Q: What does LDA give for F substituting for O (next to 1 W) in WO3 (P-421m) (4.17% F)?
A: The calculated largest Eg near the Fermi energy is 0.528 eV and the calculated energy separation between the highest filled and lowest empty states is 0.000 eV.
In the lab, undoped WO3 (phase not stated) shows a band gap of 2.6 eV (direct).

Q: What does LAK give for a Sb(P) center (site 4 of 4) in trigonal Al3P2As (#156) (1 in 16)?
A: The calculated largest Eg near the Fermi energy is 2.036 eV and the calculated energy separation between the highest filled and lowest empty states is 2.036 eV.

Task: estimate the PBEsol result for a neutral H interstitial in Ba2ZrSnO6 (P4/mmm) (30-atom cell).
Answer: calculated largest Eg near the Fermi energy 3.147 eV and calculated energy separation between the highest filled and lowest empty states 0.000 eV
When undoped BaZr0.5Sn0.5O3 (alloy, Pm-3m) is measured, the band gap is 4.2 eV (UV-vis diffuse reflectance at room temperature).

Task: estimate the SCAN result for tetragonal Al3PAs2 (#119).
Answer: calculated largest Eg near the Fermi energy 1.762 eV and calculated energy separation between the highest filled and lowest empty states 1.762 eV

Task: estimate the HSE06 result for a sheet of Bi2Sb2SeTe5.
Answer: calculated largest Eg near the Fermi energy 1.087 eV and calculated energy separation between the highest filled and lowest empty states 1.087 eV

Q: What does HSEsol give for a F(O) center (next to 1 Fe and 2 Sb) in orthorhombic iron antimonate (#65) (1 in 16) (remark: doubtful: the moment doesn't fit the electron count, so bands are partly filled on this k-mesh)?
A: The calculated largest Eg near the Fermi energy is 2.045 eV, the calculated energy separation between the highest filled and lowest empty states is 0.000 eV, the total spin magnetic moment of the cell is 0.500 μB and the largest on-site spin moment is 4.251 μB.

Q: What does PBE give for thortveitite-type scandium disilicate?
A: The calculated largest Eg near the Fermi energy is 4.334 eV and the calculated energy separation between the highest filled and lowest empty states is 4.334 eV.

Q: What does PBEsol give for a Sb(S) center (site 1 of 2) in trigonal Mg6S2Se3Te (#156) (1 in 6) (remark: doubtful: the moment doesn't fit the electron count, so bands are partly filled on this k-mesh)?
A: The calculated largest Eg near the Fermi energy is 1.727 eV and the calculated energy separation between the highest filled and lowest empty states is 0.000 eV.

Task: estimate the HSE06 result for a neutral Sn vacancy in a sheet of SnPtSe4 (under -2% of biaxial strain in its plane, 36-atom cell).
Answer: calculated largest Eg near the Fermi energy 0.525 eV and calculated energy separation between the highest filled and lowest empty states 0.525 eV

Task: estimate the r²SCAN result for orthorhombic GaAl2As3 (#44).
Answer: calculated largest Eg near the Fermi energy 1.798 eV and calculated energy separation between the highest filled and lowest empty states 1.798 eV

Q: What does LDA give for a v(S)^{×} center (site 2 of 3) in monoclinic MoSTe (#8) (27-atom cell)?
A: The calculated largest Eg near the Fermi energy is 0.347 eV and the calculated energy separation between the highest filled and lowest empty states is 0.347 eV.

Q: What does HSE06@PBE give for a v(O)^{×} center in tetragonal beryllium oxide (#136) (32-atom cell)?
A: The calculated largest Eg near the Fermi energy is 5.660 eV and the calculated energy separation between the highest filled and lowest empty states is 5.660 eV.
When undoped BeO (P63mc) is measured, the band gap is 10.6 eV.

Q: What does mBJ give for rocksalt scandium nitride (#225)?
A: The calculated largest Eg near the Fermi energy is 0.926 eV and the calculated energy separation between the highest filled and lowest empty states is 0.926 eV.
As measured, ScN (Fm-3m) has a band gap of 1.2 eV (rock salt, ARPES).

Q: What does vdW-DF give for a Ga(Si) center (site 1 of 2) in tetragonal HfZrSi2O8 (#82) (1 in 4)?
A: The calculated largest Eg near the Fermi energy is 4.239 eV and the calculated energy separation between the highest filled and lowest empty states is 0.000 eV.

Q: What does SCAN give for orthorhombic SnGe2SiO8 (#44)?
A: The calculated largest Eg near the Fermi energy is 2.478 eV and the calculated energy separation between the highest filled and lowest empty states is 2.478 eV.

Task: estimate the revPBE+D3(BJ) result for a Cd(In) center in orthorhombic InGaAlN3 (#44) (1 in 5).
Answer: calculated largest Eg near the Fermi energy 1.078 eV and calculated energy separation between the highest filled and lowest empty states 0.000 eV

Q: What does r²SCAN give for T2-MgAl2C2?
A: The calculated largest Eg near the Fermi energy is 2.125 eV and the calculated energy separation between the highest filled and lowest empty states is 2.125 eV.

Q: What does PBE0 give for monoclinic Ta2NbVO10 (#6)?
A: The calculated largest Eg near the Fermi energy is 3.726 eV and the calculated energy separation between the highest filled and lowest empty states is 3.726 eV.

Q: What does PBE give for a Li(Zn) center in cubic ordered Cd0.75Zn0.25S (#215) (1 in 4)?
A: The calculated largest Eg near the Fermi energy is 1.378 eV and the calculated energy separation between the highest filled and lowest empty states is 0.000 eV.

Q: What does mBJ give for a v(Zn)^{×} center in rhombohedral ordered Mg0.5Zn0.5O (#166) (28-atom cell)?
A: The calculated largest Eg near the Fermi energy is 4.516 eV and the calculated energy separation between the highest filled and lowest empty states is 0.000 eV.
In experiments on Mg0.5Zn0.5O (alloy), the band gap is 4.5 eV (film, metastable solid solution).

Task: estimate the LDA result for tetragonal BaSrZrTiO6 (#84).
Answer: calculated largest Eg near the Fermi energy 2.380 eV and calculated energy separation between the highest filled and lowest empty states 2.380 eV

Q: What does PBE+SOC give for rhombohedral gallium phosphide (#166)?
A: The calculated largest Eg near the Fermi energy is 0.776 eV and the calculated energy separation between the highest filled and lowest empty states is 0.776 eV.
In experiments on GaP (phase not stated), the band gap is 2.25 eV (300 K, thermal band gap).

Q: What does r²SCAN give for a Sn(Sc) center in rhombohedral ScGaO3 (#161) (12.5% Sn)?
A: The calculated largest Eg near the Fermi energy is 3.587 eV and the calculated energy separation between the highest filled and lowest empty states is 0.000 eV.

Q: What does HSE06 give for a La(Ba) center in NaCl-type barium sulfide (6.25% La)?
A: The calculated largest Eg near the Fermi energy is 2.695 eV, the total spin magnetic moment of the cell is 1 μB and the largest on-site spin moment is 0.038 μB.
In experiments on undoped BaS (Fm-3m), the band gap is 4.0 eV.